Calculated properties

We ran PBE0-D3(BJ)//ωB97X-D3(BJ) on the gas-phase ion-pair formation e⁻ + HfCp2(OH) → HfCp(OH)⁺ + Cp⁻ + e⁻ (remark: not checked against measurements) and found that its thermochemical threshold Eth(0 K) is 8.58 eV.

When the gas-phase ion-pair formation e⁻ + CaMe2 → CaMe⁺ + CH3⁻ + e⁻ is calculated with CCSD(T)//ωB97X-D3(BJ) (remark: not checked against measurements), the thermochemical threshold Eth(0 K) is 7.65 eV.

We ran RPBE on LuRu (space group Pm-3m) and found that its cell parameter a is 3.371 angstrom. When LuRu (Pm-3m) is measured, a = 3.329 Å (diffraction).

We ran HSE06 on r2SCAN geometries on an O atom (bonded to 1 In, 1 Ga and 2 Zn; 3.39 Å from the defect) at an O vacancy holding two H (charge +2; as one H on metal and a hydroxyl; the missing O was bonded to 1 In and 2 Ga; nearest metals Ga at 1.9 Å, Ga at 2.1 Å, In at 2.3 Å, Zn at 2.9 Å and Zn at 3.1 Å) in amorphous InGaZnO4 (remark: such values missed their lab check; a learned potential made the glass; includes a lasting rearrangement of the glass) and found that its ¹⁷O quadrupole coupling constant (C_Q) is -2.01 MHz.

We ran r2SCAN+rVV10 on a full inhibitor layer of phenol (bound by phenol → C6H5O* + ½ H2) on bare Ru(0001) slab (1.57 nm² cell, 2.5 molecules per nm²) and found that its mean d(O-Ru) of the bonds to the surface is 2.12 angstrom, its mean d(C-Ru) of the bonds to the surface is 2.29 angstrom, its mean Bader (QTAIM) charge of a molecule's largest adsorbed fragment is -0.83 e and its μ_cell(inhibited) − μ_cell(uninhibited), positive for the positive end outward is 1.10 e Å.

We ran HSE06-D3(BJ)//r2SCAN+rVV10 on the reaction NH2* + aniline → NHPh* + NH3 (surface group's replacement) on AlN(10-10), with one NH2 on each top Al and one H on each top N (0.93 nm² cell) and found that its E_LUMO − E_vac of the slab after reaction, with any gaseous byproduct removed is -1.34 eV.

When the gas-phase dissociation 4-MeOC6H4NH2 → C7H7O (SMILES COc1cc[c]cc1) + NH2 (parent molecule: 4-methoxyaniline) is calculated with r2SCAN-D4//ωB97X-D3(BJ) (remark: not checked against measurements), the bond dissociation energy at 0 K is 4.14 eV.

When one Zr atom on free-standing monolayer 1H-TaS2 with one Ta vacancy is calculated with rev-vdW-DF2 (remark: not checked against measurements; leaving the opening costs more), the Eb for penetration through the sheet, from the most stable site is 3.63 eV.

When rock salt AlN with O on 12.5% of the anion sites and compensating vacancies on 4.17% of the cation sites (stress-free, Al46N42O6 cell) is calculated with r2SCAN+rVV10 (remark: this method missed its lab check), the total energy difference with respect to the wurtzite phase is 259.1 meV per formula unit.

When C on O's site next to N on O's site in monoclinic HfO2 (space group P21/c) (in its lowest form at each charge) is calculated with DD-r2SCAN (remark: not checked against measurements), the relaxation volume at charge +2, Fermi level at the top of the valence band is 1.2 Å3 and the relaxation volume in charge state +2 with the Fermi level at the conduction band minimum is 3.7 Å3.

We ran DD-PBE0 on a defect of charge +2 consisting of holes self-trapped as a peroxide in an amorphous oxide of indium, gallium and zinc in the atomic ratio 1:2:1 (on atoms within a few Å of an O site at the top of the valence band, originally bonded to Ga at 1.92 Å, Zn at 1.92 Å, Zn at 1.95 Å, In at 2.41 Å, Fermi level at the conduction band minimum, against the perfect film) (remark: a learned potential made the glass; not checked against measurements, and a related check on crystals missed; one site in one model) and found that its defect formation energy, q = +2 is 3.63 eV.

When atomic Si on the Al/Ni-terminated NiAl(110) surface (1.4 Si atoms/nm², most stable site) is calculated with BEEF-vdW on rescaled rev-vdW-DF2 geometries (remark: the same calculation in rev-vdW-DF2 missed its lab check on pure metals), the adsorption energy (Si taken from solid Si, negative if exothermic) is 0.35 eV.